DFT results

We ran r2SCAN meta-GGA on α-Mg3Bi2 (P-3m1) and found that its bulk modulus B is 41 GPa. As measured, it has a bulk modulus of 37 GPa (trigonal CaAl2Si2-type, 300 K, equation of state fit to powder XRD).
We ran PET-MAD-S 1.6+D3(BJ) (machine-learned potential) on In5GaP6 (P-4m2) and found that its bulk modulus B is 69 GPa.
When BiMgNa (P4/nmm) is calculated with r2SCAN meta-GGA, the bulk modulus B is 26 GPa.
We ran DFT-LDA on WSSe (P3m1) and found that its bulk modulus B is 60 GPa.
When WZr3Si2Ge2 (Pm) is calculated with SevenNet-0 (machine-learned potential), the bulk modulus B is 155 GPa.
We ran rVV10 on tungstenite (WS$_2$) (P6$_3$/mmc) and found that its bulk modulus B is 60 GPa. Experimentally, it has a bulk modulus of 61 GPa.
When GaBaLiF$_6$ (P312) is calculated with DFT (PBE), the bulk modulus B is 50 GPa.
We ran DFT (PBEsol) on ThSbTe (P4/nmm) and found that its bulk modulus B is 78 GPa.
When CrW$_2$Ta$_2$Zr (C2/m) is calculated with PET-OMat-S (machine-learned potential), the bulk modulus B is 208 GPa.
When fcc Ru is calculated with r2SCAN meta-GGA, the bulk modulus B is 333 GPa. In the lab, Ru (P63/mmc) shows a bulk modulus of 320.8 GPa (298 K, isothermal).
We ran PET-MAD-S 1.6 (machine-learned potential) on Cd3Mg5 (Pmm2) and found that its bulk modulus B is 46 GPa.
When MnS (Fm$\bar{3}$m) is calculated with PET-OMat-S (machine-learned potential) (remark: not the ground state), the bulk modulus B is 61 GPa. When MnS (Fm-3m) is measured, the bulk modulus is 81 GPa (298 K, isothermal).
When InGaAsBi (Pmm2) (in the unit cell of InGaAsSb) is calculated with PET-OMAD-S (machine-learned potential), the bulk modulus B is 57 GPa.
We ran SevenNet-l3i5 (machine-learned potential) on ordered AlTa$_{0.5}$Nb$_{0.5}$O$_4$ (Cm) and found that its bulk modulus B is 176 GPa.
We ran DFT (PBEsol) on HgCs$_2$S$_2$O$_6$ (R$\bar{3}$m) and found that its bulk modulus B is 36 GPa.
When BiPb (P4/mmm) is calculated with PBE+D3, the bulk modulus B is 45 GPa.
When Be$_3$PbO$_4$ (P$\bar{6}$2c) is calculated with DFT (PBE), the bulk modulus B is 138 GPa.
We ran PET-MAD-S 1.6 (machine-learned potential) on Sn$_2$CGe (R3m) and found that its bulk modulus B is 72 GPa.
When Co$_9$Fe$_2$Mn (P4/mmm) is calculated with PET-OMat-S (machine-learned potential), the bulk modulus B is 122 GPa.
We ran PET-OMat-S (machine-learned potential) on Pd$_4$Fe$_3$Mn (I4/mmm) and found that its bulk modulus B is 149 GPa.
When Sn$_6$CuAg$_5$ (P$\bar{3}$m1) is calculated with DFT (PBEsol), the bulk modulus B is 77 GPa.
We ran DFT (PBEsol) on NaZnP (P63mc) and found that its bulk modulus B is 42 GPa.
When InAs (P6$_3$/mmc) is calculated with DFT (PBE), the bulk modulus B is 59 GPa. When InAs (zincblende, F-43m) is measured, the bulk modulus is 60 GPa.
When Pb$_3$Ge$_5$ (P3m1) is calculated with PET-OMat-S (machine-learned potential) (remark: doubtful: it relaxed to a cell whose proportions differ from the given one's by over 8%), the bulk modulus B is 40 GPa.
When ordered In$_{0.25}$Ga$_{0.75}$Se$_{0.75}$S$_{0.25}$ (P3m1) is calculated with PET-MAD-S 1.6+D3(BJ) (machine-learned potential), the bulk modulus B is 34 GPa.
When Co3IrSi4 (R3) is calculated with SevenNet-l3i5 (machine-learned potential), the bulk modulus B is 221 GPa.
When NaCuCl2 (P4/mmm) is calculated with PET-OMat-S (machine-learned potential), the bulk modulus B is 38 GPa.
We ran SevenNet-0 (machine-learned potential) on ZrRbCsCl$_6$ (F$\bar{4}$3m) and found that its bulk modulus B is 9 GPa.
We ran PET-OMAD-S (machine-learned potential) on AgI (Fm-3m) and found that its bulk modulus B is 43 GPa. Measurements on it find a bulk modulus of 26 GPa (B1, 298 K, high-pressure phase, extrapolated to zero pressure, Birch-Murnaghan fit with K0' assumed 5.4, high-pressure X-ray diffraction).
We ran MACE-MPA-0 (machine-learned potential) on InGaNSb (Pmm2) (remark: doubtful: it relaxed to a cell whose proportions differ from the given one's by over 8%) and found that its bulk modulus B is 57 GPa.
We ran PET-OMat-S (machine-learned potential) on IrNiCu2Al4 (Pmmm) and found that its bulk modulus B is 148 GPa.
We ran rigid-ion Morse (force field) on LiNbO3-type MgTiO3 (R3c) and found that its bulk modulus B is 195 GPa. Experiment gives MgTiO3 (R-3) a bulk modulus of 161 GPa (single crystal, high-pressure single-crystal X-ray diffraction).